DFT results

Fe2NiGa inverse Heusler alloy was studied in PBEsol, where its near-Fermi-level density of states (DOS, window half-width ≈ 0.2 eV) equals 0.553 states/eV per atom, its average band velocity magnitude at EF equals 3.643 10⁵ m/s, its spin polarisation of the electronic states near the Fermi level equals -11.98 %, its arithmetic mean of the Voigt and Reuss shear moduli equals 72.40 GPa, its modulus of elasticity (Hill average) equals 193.8 GPa and its stiffness matrix element C11 equals 235.2 GPa.
the (110) GeTe2 surface (space group No. 122) (10.3-Å-thick slab) was studied in PBEsol, where its IP equals 5.06 eV.
Within MS-PBEl, a neutral K vacancy defect (VK) in KLi6TaO6 (space group No. 166) (56-atom host supercell, chemical potentials taken from the elemental phases) (remark: doubtful: it includes the strain energy of another functional's geometry) is found to have an E_f of 2.89 eV.
Hf2CoNiSi2Ge2 (space group No. 6) was studied in SevenNet-l3i5 (machine-learned potential), where its mixing energy relative to Hf2CoNiSi4 and Hf2CoNiGe4 in the Pm structure equals -19.28 meV per atom.
HfIrSn (space group Pnma) was studied in MS-PBEl, where its near-Fermi-level density of states (DOS, window half-width ≈ 0.4 eV) equals 0.456 states/eV per atom.
Within r2SCAN, Ti2Te (space group No. 139) is found to have an E_form of -0.46 eV atom⁻¹.
A (001) surface slab of ordered Ba0.5Sr0.5 (~10 Å thick) was studied in r2SCAN, where its E_vac − EF equals 2.44 eV.
Within HSE06, the (10-10) surface of YAlSi (space group P-62m) (6.0 Å film) is found to have a near-Fermi-level density of states (DOS, window half-width ≈ 0.2 eV) of 0.297 states/eV per atom.
Within r2SCAN+D3(BJ), the (110) surface of Ir2O2F3 (space group C2/c) (8.7 Å film) is found to have a γ_surf of 1.91 J/m2.
Within r2SCAN, Cd substituting for In (site 1 of 2) in In4GaAl3Sb8 (space group R3m) (1 in 8) is found to have an a-axis length of 8.957 Å, a c-axis lattice parameter of 22.15 Å, an average bond length at the dopant site (4 nearest neighbors) of 2.780 Å and a relative change in volume per atom of -0.357 %.
Within r2SCAN, an As-on-Ge substitution (AsGe) in ordered Sn0.4Ge0.2Si0.4 (space group No. 12) (1 out of 6) is found to have a near-Fermi-level density of states (DOS, window half-width ≈ 0.4 eV) of 0.275 states/eV per atom.
SrNiH6 (space group R-3m) was studied in HSE06, where its calculated direct band gap equals 3.682 eV and its direction-averaged hole mass mh (harmonic mean) equals 0.480 m_0.
CaMg2Cu2 (space group No. 139) was studied in PBEsol (remark: without LO-TO splitting), where its maximum zone-center phonon frequency (no LO-TO splitting) equals 298 cm-1.
Within PBEsol, a neutral Ag vacancy defect (VAg) in Ba2AgCu (space group No. 2) (32-atom host supercell) is found to have a near-Fermi-level density of states (DOS, window half-width ≈ 0.4 eV) of 0.774 states/eV per atom.
Within HSE06, MgCdHg3S5 (space group R3m) is found to have a calculated largest energy gap near the Fermi level of 1.109 eV and a calculated energy separation between the highest filled and lowest empty states of 1.109 eV.
Ti5Ru (space group P63/mmc) was studied in PET-OMat-S (machine-learned potential), where its E_form equals -0.18 eV atom⁻¹.
Within LDA, the (001) surface of Al2Ge2O7 (space group C2/c) (13.7 Å film) is found to have an electron affinity (EA) of 4.72 eV.
LuGaC (space group No. 11) was studied in PET-MAD-S 1.6 (machine-learned potential), where its V/N equals 14.8 Å^3/atom.
3R-AgInO2 was studied in r2SCAN, where its calculated largest energy gap near the Fermi level equals 0.730 eV and its calculated energy separation between the highest filled and lowest empty states equals 0.730 eV. When it is measured, the band gap is 2.05 eV (3-layer polytype, powder, diffuse reflectance).
Within LDA, a neutral In vacancy defect (VIn) (site 2 of 5) in Ag3In5Sn (space group No. 8) (27-atom host supercell, chemical potentials taken from the elemental phases) (remark: doubtful: it includes the strain energy of another functional's geometry) is found to have an E_f of 0.80 eV.
Mg11MnB4N12 (space group No. 38) (far configuration) was studied in r2SCAN+rVV10, where its total spin magnetic moment of the cell equals 10 Bohr magnetons and its highest spin magnetic moment among all atomic sites equals 3.934 Bohr magnetons.
Within HSE06, the (101) scheelite-type LiBiF4 surface (9.6-Å-thick slab) is found to have an avg. NN distance rNN of 1.967 Å, a distance between the top and bottom atomic planes of the slab of 8.422 Å and a shortest interatomic distance of 1.807 Å.
Within PBEsol, a neutral Ir vacancy defect (VIr) (site 3 of 4) in ZrTa3Ir4Si4 (space group No. 6) (24-atom host supercell, chemical potentials taken from the elemental phases) is found to have an E_f of 2.91 eV.
A Nb-on-Hf substitution (NbHf) in HfTi5N5 (space group No. 12) (1 out of 4) was studied in r2SCAN, where its near-Fermi-level density of states (DOS, window half-width ≈ 0.4 eV) equals 0.463 states/eV per atom.